First-principles data

RhGa2 [Fm-3m] by PET-OMat-S (machine-learned potential) → lowest Γ-point phonon frequency excluding acoustic modes (imaginary reported as negative) 165.6 cm^-1
eriochalcite (H4CuO2Cl2), P = 5 GPa by TASK (remark: doubtful) → effective mass of electrons 2.34 mₑ
NbTa2W5 [Pm] by DFT-HSE06 → ΔH_f -0.07 eV per atom
MoZrW2C4 [P2/m] by DFT-PBEsol → bulk modulus B 340 GPa
PbCN2 [P63/mmc] by DFT-r2SCAN → crystallographic density D_x 5.889 g/cm3, mean nearest-neighbor separation 1.586 Å, unit-cell edge length a 3.977 Å, c-axis length 10.18 Å, mean Pb-site bond distance (CN = 6) 2.645 Å; vs measured: PbCN2 (Pnma): density 6.6 g/cm³ (293 K)
PtAuS2 [P2/m] by MACE-MPA-0 (machine-learned potential) (remark: without LO-TO splitting) → highest optical phonon frequency at Γ 363 cm^-1
Pd2Ge3 [P63/mmc] by PET-OMAD-S (machine-learned potential) → volume per atom 17.2 Å³/atom
SbAl2NAs2 [Imm2] by SevenNet-l3i5 (machine-learned potential) → volume per atom 20.6 Å³/atom
MgRuIn [Amm2] by OFR2 → average DOS within approximately ±0.2 eV of the Fermi level 0.412 states/eV per atom
Fe4RhPd3 [P4/mmm] by DFT-PBEsol → magnetization M 1.61 μB per atom
Ni3Mo2Al [P4/mmm] by DFT-HSE06 → bulk modulus B 231 GPa
CuTeBiSe [R3m] by r2SCANh → calculated minimum direct band gap 1.419 eV
Ti5Nb [P6/mmm] by MS0 → volume per atom 17.2 Å³/atom
Ir2Pd2SbAs [P4mm] by BLYP → average DOS within approximately ±0.2 eV of the Fermi level 0.144 states/eV per atom
Kr (krypton) [Im-3m] by TASK (remark: doubtful) → hole eff. mass (directional harmonic avg.) 3.883 mₑ
LiCoN [Pmn21] by r2SCAN-L → average DOS within approximately ±0.2 eV of the Fermi level 0.487 states/eV per atom
TaCr2Ga [P4/mmm] by v2-sregTM → magnetization M 0.82 μB per atom
ZrNbGa [I4/mmm] by mBEEF → average DOS within approximately ±0.2 eV of the Fermi level 0.822 states/eV per atom
Pt3ZnPbSb [Amm2] by DFT-HSE06 → average DOS within approximately ±0.4 eV of the Fermi level 0.296 states/eV per atom
V2MoGe2 [P4/mbm] by DFT-PBEsol → calculated energy gap 0.00 eV
C3Si5 [Pmm2] by DFT-r2SCAN → average DOS within approximately ±0.2 eV of the Fermi level 0.178 states/eV per atom
α-PbO2-type germania [Pbcn] by GW (G₀W₀@r2SCAN) → calculated minimum direct band gap 4.613 eV; vs measured: GeO2 (rutile, P42/mnm): band gap 4.68 eV (10 K, optical absorption)
Au4Pb [I4/mmm] by DFT-r2SCAN → ΔH_f 0.20 eV per atom
HgZn4SeTe4 [Cm] by DFT-PBEsol → ΔH_f -0.38 eV per atom
PbSiO3 (lead metasilicate) [Pm-3m] by DFT-r2SCAN → hole eff. mass (directional harmonic avg.) 0.508 mₑ
PtSe2 (platinum diselenide) [Pnnm] by rMS-RPBEl → volume per atom 20.8 Å³/atom; vs measured: PtSe2 (P-3m1): volume 20.18 Å³/atom (diffraction)
TiFe4Zn [F-43m] by DFT-PBEsol (remark: doubtful) → magnetization M 0.94 μB per atom
rock-salt aluminum antimonide [Fm-3m] by DFT-PBEsol → average DOS within approximately ±0.2 eV of the Fermi level 0.554 states/eV per atom, average v_F 8.838 10⁵ m/s, total energy with respect to the Pa-3 structure 56.14 meV atom⁻¹
RuIrNi4Al2C [P4/mmm], +3.6% axial strain in the [110] direction by DFT-r2SCAN → average DOS within approximately ±0.4 eV of the Fermi level 0.575 states/eV per atom, E_strain 7.690 meV atom⁻¹, uniaxial stress σ (positive in tension) 5.496 GPa
TmMn2Ge2 [I4/mmm] by DFT-HSE06 → average DOS within approximately ±0.2 eV of the Fermi level 0.240 states/eV per atom, spin polarization near E_F -31.36 %, highest spin magnetic moment among all atomic sites 4.045 μ_B; vs measured: ordered moment 6.63 μB (polycrystal, for Tm, 2 K, neutron powder diffraction)
La5Cd2Sn [I4/mcm], (001) plane strained biaxially by -3.6% by DFT-PBEsol → volume per atom 30.0 Å³/atom
BaAlBO3F2 [P63/m], P = 8 GPa by DFT-PBEsol → volume per atom 11.0 Å³/atom; vs measured: BaAlBO3F2 (P63/m) at ambient pressure: volume 12.12 Å³/atom (diffraction)